We ran r2SCAN+rVV10 on RbSiF5 (P2_1) and found that its formation energy is -3.44 eV/atom.
When ThZnAsN (P63mc) is calculated with r²SCAN, the theoretical band gap is 0.69 eV.
We ran an estimate of Ce³⁺'s light (r2SCAN+U ΔSCF and a learned potential's force constants) on Li3LaC3N6 (R3c) and found that its estimated Stokes shift of Ce³⁺ is 0.26 eV and its estimated width of each of Ce³⁺'s two emission bands at 300 K is 216 meV.
When AlCsSi (P4/nmm) is calculated with r²SCAN, the formation energy is -0.12 eV/atom.
We ran r²SCAN on Ni4Hf3Sb4 (I-42m) and found that its net magnetic moment is 0.00 μB/atom.
We ran r2SCAN+U on CuKO2 (Pnma) and found that its volume is 17.7 Å³/atom. When CuKO2 (Cmcm) is measured, the volume is 17.33 Å³/atom (diffraction).
When Pt9Ni3Ti3Sc (P4/mmm) is calculated with r²SCAN, the energy above competing phases is -17 meV/atom and the states at Fermi level is 0.32 per eV per atom.
When Mo2Ba3O6N2 (R-3m) is calculated with HSE, the theoretical band gap is 4.35 eV.
We ran HSE on Ti3CsO6 (Immm) and found that its theoretical least direct gap is 0.57 eV.
We ran r²SCAN on AlBaAsO (Cmcm) (elements: metals) and found that its energy of the cheapest swap of two unlike atoms is 3.45 eV.
We ran HSE on TiSi2P4 (R3m) and found that its theoretical band gap is 0.85 eV.
When AlYO3 perovskite (121) is calculated with r²SCAN, the adsorption energy of whole CH4 in r2SCAN is -0.16 eV.
When the (102) surface of CoCu2Ga7 (P4/mnc) (no spin) is calculated with r²SCAN, the work function is 4.39 eV.
When Cm3TaO7 (C222_1) is calculated with HSE, the theoretical least direct gap is 4.48 eV.
We ran GGA-PBEsol on FeZr3 (Pnma) and found that its bulk modulus is 112 GPa.
We ran DD-RSH-CAM, as a correction to r2SCAN on SrBON (10-1) (P-1) (remark: about 0.6 eV less on a face of like energy) and found that its electron affinity by DD-RSH-CAM is 0.21 eV and its ionisation energy by DD-RSH-CAM at the most stable face is 6.17 eV.